Crystal, Space group, System, Theory, Remark, Result, measured
In₂YAlN₄, Cm, -, DFT (PBE), -, crystal density 5.523 g cm⁻³; mean nearest-neighbour distance 2.056 angstrom; length of lattice vector a 12.71 angstrom; b 3.515 angstrom; c 6.180 angstrom; β angle of the conventional unit cell 119.0 degrees, -
KLaSn₂Se₆, P4/mmm, -, WC, -, density of electronic states g(E) within roughly 0.2 eV on either side of the Fermi level 0.287 states/eV per atom, -
ordered In₀.₅Ga₀.₂₅Al₀.₂₅P₀.₅As₀.₅, Pm, +2.4% (010) biaxial strain, DFT (PBE), -, "energy difference ΔE with respect to the unstrained lattice 11.16 meV atom⁻¹; average in-plane normal stress (+ tensile, − compressive) 2.961 GPa", -
ordered CdS₀.₅Se₀.₅, P6₃mc, -, DFT (PBE), -, computed band gap 0.7 eV, -
Ti₅Nb, Pmmm, "ε_biax = +2.4% in the (010) plane, all other strains zero", DFT (PBE), -, "density of electronic states g(E) within roughly 0.2 eV on either side of the Fermi level 1.872 states/eV per atom; average in-plane normal stress (+ tensile, − compressive) 5.349 GPa", -
ordered Zr₀.₅Ti₀.₅PdSn, P-4m2, -, DFT (PBE), -, E_form -0.7 eV per atom, -
ZrSi2O6, C222, at 12 GPa, DFT (PBEsol), -, CBM effective mass 0.73 mₑ, -
BN, P6₃/mmc, -, rVV10, -, V/N 9 Å^3/atom, volume 9.04 Å³/atom (diffraction)
ordered MoS₀.₇₅Te₁.₂₅, Pm, -, PBE+D3(BJ), -, E_form -0.5 eV per atom, -
ilmenite-type LiNbO3, R-3, -, DFT (PBEsol), doubtful: it includes the strain energy of another functional's geometry, E_form -2.6 eV per atom, "LiNbO3 (rhombohedral, R3c): formation enthalpy -1342 kJ/mol (powder, 298 K, oxide melt solution calorimetry with thermochemical cycle)"
PtPdSi2, P21/m, -1% biaxial strain in the (001) plane, DFT (PBEsol), -, V/N 15 Å^3/atom, -
Pt₅Co₄Pd, P4/m, at the lattice parameters of Fe₅Co₄Pd, DFT (PBEsol), -, mean nearest-neighbour distance 2.432 angstrom; average distance from the Pt site to the atoms in its nearest-neighbour shell 2.609 angstrom, -
laitakarite (Bi₄Se₃), R-3m, +3% (11-20) biaxial strain, r2SCAN+rVV10, -, computed band gap 0.0 eV, -
ordered Sr₀.₅Ca₀.₅ZrO₃, I-42m, "+2% [001] uniaxial strain, lateral dimensions fixed", DFT-LDA, -, computed band gap 3.6 eV, -
KCu₂VSe₄, Ama2, -2% (100) biaxial strain, DFT (PBE), -, longest Se–neighbour distance in the first coordination sphere 2.426 angstrom; out-of-plane strain ε_⊥ for the (100) orientation 1.521 %, -
ordered Ta₀.₅Nb₀.₅N, P-6, +1.5% (0001) biaxial strain, DFT (PBEsol), -, out-of-plane strain ε_⊥ for the (0001) orientation -0.673 %, -